Simulation summary

crystal, space group, system, experiment, theory, result
GeSi3, P-4m2, -, -, revTPSS, calculated E_gap 0.27 eV
RhNbGe, No. 216, -, -, DFT (PBEsol), CBM effective mass 0.20 m_0
Ti₃TaSi₂Ge₂, No. 47, -, -, MACE-MPA-0 (machine-learned potential), formation energy -0.40 eV/atom
Mo₂GeSi₃, No. 25, lattice parameters set to Ti₂GeSi₃ values, -, DFT (r2SCAN), N(E) within ~0.2 eV of EF 0.314 states/eV per atom; direction-averaged Drude plasma frequency 3.400 eV; ρ × λ (directional average) 20.23 10⁻¹⁶ Ω m²
Sr2PdSn3, Cm, -, -, DFT (r2SCAN), intrinsic resistivity at 300 K 52.8 μΩ cm
RaRbF₆, No. 200, under uniaxial strain of -2% in the [001] direction, -, DFT (r2SCAN), mean atomic volume 17.4 Å³/atom
VLaO₄, No. 88, relaxed from C2/c, "VLaO4 (P21/c): volume 13.90 Å³/atom (293 K, diffraction)", DFT (PBEsol), mean atomic volume 13.2 Å³/atom
TlGaF₆, No. 148, -, -, DFT (r2SCAN), mean atomic volume 13.3 Å³/atom